Calculated properties

rhombohedral Ba-Pd-Hg-Ga compound BaPdHgGa (R3m) was studied in N12, where its formation energy equals -0.44 eV per atom.
cubic HfZr3O (hafnium zirconium oxide) (Pm-3m) was studied in r2SCAN, where its phonon-limited resistivity at 300 K equals 22.6 μΩ cm.
Within PBEsol, trigonal SrSnV2O8 (strontium tin vanadium oxide) (P-3m1) (-1.5% (11-20) biaxial strain) (remark: without LO-TO splitting) is found to have a highest zone-center phonon of 973 cm⁻¹.
Within PBEsol, rhombohedral Sr-Mg-Al compound Sr2MgAl (R3m) is found to have a volume of 37.1 Å³ per atom.
monoclinic BiSbNb2O8 (Cm) was studied in LDA, where its theoretical band gap equals 1.72 eV.
Within r2SCAN, rhombohedral Ga3Al2P2Sb3 (R3m) is found to have a theoretical band gap of 0.52 eV.
hexagonal RbAgTe (rubidium silver telluride) (P63/mmc) was studied in SCAN, where its hole mass (harmonic mean over directions) equals 0.141 m_e.
Within HSE06, rhombohedral Sr-Pt-Ni compound Sr2PtNi3 (R-3m) is found to have a volume of 17.6 Å³ per atom.
Within r²SCAN+rVV10, 1T-SiTe2 (remark: doubtful) is found to have a density of states within about 0.2 eV of the Fermi level of 0.402 states/eV per atom.
Within rSCAN, cubic ordered Ge2.5Si0.5N4 (F-43m) (+1.5% (111) biaxial strain) is found to have a theoretical smallest direct gap of 2.264 eV.
CSe (Pnma) was studied in DD-r²SCANH, where its theoretical smallest direct gap equals 4.798 eV.
Within r²SCAN-L, orthorhombic NaBF4 (at 3 GPa) is found to have a theoretical smallest direct gap of 9.306 eV.
Within PBEsol, Ga4BSb5 (R3m) is found to have a bulk modulus of 58 GPa.
tetragonal MgZnHg2S4 (magnesium zinc mercury sulfide) (I-42m) was studied in r2SCAN, where its volume equals 23.4 Å³ per atom.
Within LDA, rhombohedral Ba-Rh-Cu compound Ba2RhCu2 (R-3m) (remark: doubtful: it includes the strain energy of another functional's geometry) is found to have a formation energy of -0.03 eV per atom.
Within vdW-DF2, triclinic KGaF3 (potassium gallium fluoride) (P-1) is found to have a formation energy of -2.79 eV per atom.
Within HSE06, Mg2CdZn2Se5 (I-4m2) is found to have a formation energy of -1.06 eV per atom.
r-BN (+1% (0001) biaxial strain) was studied in r²SCAN+rVV10, where its strain normal to the (0001) plane equals 0.061 %.
monoclinic HgSbP (Cm) (under uniaxial strain of +1.6% in the [010] direction, other dimensions fixed) was studied in LDA, where its density of states within about 0.2 eV of the Fermi level equals 0.135 states/eV per atom.
hexagonal Ti-Nb compound TiNb2 (P63/mmc) was studied in LDA, where its formation energy equals 0.13 eV per atom.
rhombohedral Mg3Nb2O8 (magnesium niobium oxide) (R-3m) was studied in RPA@r²SCAN, where its formation energy equals -2.87 eV per atom.
Within r2SCAN, zinc-blende InSb (F-43m) (+2% uniaxial strain along [110], other dimensions held) (remark: without LO-TO splitting) is found to have a highest zone-center phonon of 171 cm⁻¹. Measurements on unstrained InSb (zincblende, F-43m) find a highest zone-centre phonon of 179.6 cm⁻¹ (300 K, polarized micro-Raman).
monoclinic Mg2Zn3CdSe4Te2 (Cm) was studied in HSE06, where its mean distance from Zn to its 4 nearest neighbours equals 2.540 Å and its mean distance from Cd to its 4 nearest neighbours equals 2.696 Å.
Within LAK, orthorhombic Ti-Ru-Ir-Al compound TiRu2IrAl2 (Cmmm) is found to have a density of states within about 0.2 eV of the Fermi level of 0.316 states/eV per atom.
monoclinic Zr6In3CAs2 (Cm) was studied in HSE06, where its theoretical band gap equals 0.00 eV.
Within LDA, cubic CdSe (F-43m) (-3% (110) biaxial strain) is found to have an energy relative to the unstrained cell of 12.40 meV/atom and a mean in-plane stress, positive in tension of -2.368 GPa.
Within B3LYP, trigonal AlSiP (P3m1) is found to have a theoretical smallest direct gap of 3.402 eV.
monoclinic MgAgGaSe3 (magnesium silver gallium selenide) (Cm) was studied in PBEsol (remark: doubtful: the gap is so narrow that the bands may be inverted), where its electron effective mass equals 0.08 electron masses.
Within r2SCAN, trigonal BaZnO2 (barium zinc oxide) (P3121) (under uniaxial strain of -3.6% in the [0001] direction, other dimensions fixed) (remark: without LO-TO splitting) is found to have a highest zone-center phonon of 652 cm⁻¹.
tetragonal Cu-In-Sn compound CuInSn (P4/nmm) was studied in LDA, where its volume equals 20.5 Å³ per atom.
Within HISS, rhombohedral PtTe (platinum telluride) (R3m) is found to have a volume of 22.0 Å³ per atom. As measured, PtTe (P63/mmc) has a volume of 19.93 Å³/atom (diffraction).
rhombohedral K5AuSb2 (potassium gold antimonide) (R-3m) was studied in r2SCAN (remark: without LO-TO splitting), where its highest zone-center phonon equals 169 cm⁻¹.